Computed values

1. Ce2BiAlO6 in P4/mmm: DFT-PBEsol magnetic moment per atom 0.24 μB per atom
2. Sn₂SSe in Pmm2, orthorhombic, under biaxial strain of +1% in the (001) plane: DFT-PBE first-shell Sn bond distance (max.) 3.240 Å, perpendicular strain ε_⊥ along the (001) normal -0.800 %
3. Au₈S in F4̄3m, cubic, 4 GPa: SevenNet-l3i5 (machine-learned potential) volume 19.7 Å³/atom
4. W6C5 in C2/m: PET-OMat-S (machine-learned potential) shear modulus (VRH average) 172.9 GPa, Young's modulus (Voigt–Reuss–Hill average) 445.2 GPa, Hill-averaged Poisson ratio 0.287, polycrystalline P-wave velocity 6.036 km/s, isotropic aggregate V_S 3.298 km/s, Debye temperature from elastic constants 491.7 K
5. CSi₃ in C2/m, monoclinic: DFT (r2SCAN) average distance from the C site to its 4 nearest neighbors 1.893 Å
6. 2H-WSe₂ in P6₃/mmc, hexagonal: LDA+SOC calculated electronic band gap 0.78 eV [measured: band gap 1.32 eV (layered bulk crystal, scanning tunnelling spectroscopy)]
7. SrCo₂HfO₆ in R3̄c, rhombohedral: PBE+U largest atomic spin magnetic moment 2.970 μ_B
8. W₃Mo₂CrN₆ in C2/m, monoclinic: MACE-MPA-0 (machine-learned potential) lowest Γ-point phonon frequency excluding acoustic modes (imaginary reported as negative) 112.3 1/cm